First-principles data

compound & space group & case & theory & remark & computed VBM–CBM gap [eV] & lab value \\
\hline
LuSi₂NbO₈ & I-4m2, tetragonal & - & GGA-PBE & - & 2.58 & - \\
ordered CoGa₀.₅Al₀.₅ & P4/mmm, tetragonal & +3% strain along [110], no Poisson relaxation & GGA-PBE & - & 0.00 & - \\
Ba3Sn2 & P43212 & -0.5% uniaxial strain along [001] & DFT-LDA & doubtful: the k-points may have missed a band edge, or a crossing of bands & 0.45 & - \\
Sn₂GeSiO₈ & C2, monoclinic & - & GGA-PBE & - & 2.62 & - \\
VF2 & P42/mnm & +1% biaxial strain in the (001) plane & GGA-PBE & - & 0.74 & - \\
rhombohedral LaAlO3 & R-3c & - & HSE06@PBE & - & 5.86 & band gap = 5.5 eV (rhombohedral perovskite, single crystal, 300 K, VUV optical absorption) \\
Ge₂N₂O & Cmc2₁, orthorhombic & - & HSE06@PBE & - & 4.09 & - \\
willemite-II silicon nitride & - & -1% [111] uniaxial strain & HSE06@PBE & - & 5.48 & unstrained Si3N4 (amorphous): band gap = 5.0 eV (298 K) \\
spinel sodium molybdate & - & under biaxial strain of +1% in the (001) plane & BLYP & - & 4.01 & unstrained Na2MoO4 (Fd-3m): optical gap = 4.57 eV (absorption edge from [F(R)hv]^2 plot, UV-Vis diffuse reflectance) \\
HfZrO4 & R-3m & - & AM05 & - & 3.40 & - \\
ordered GaP₀.₂As₀.₈ & R3m, rhombohedral & biaxially strained by +1.5% in the (0001) plane, cell otherwise fixed & r²SCAN & - & 0.90 & GaP0.2As0.8 (alloy, F-43m): band gap = 1.67 eV (polycrystal, 1e+17 carriers per cm³, 300 K, direct, electroreflectance) \\
In2Ga3AlN6 & Pm & +0.75% biaxial strain in the (001) plane & HSE06@PBE & - & 1.58 & - \\
Pt₂Ge & P6₃/mmc, hexagonal & at p = 6 GPa & LAK & - & 0.00 & - \\
CdBe4SSe4 & Imm2 & - & r2SCANh & - & 3.31 & - \\
Hf4N3 & I4/mmm & +1% biaxial strain in the (001) plane & GGA-PBEsol & - & 0.00 & - \\
In2AsBi & P-4m2 & on the lattice of In2AsSb & vdW-DF & - & 0.00 & - \\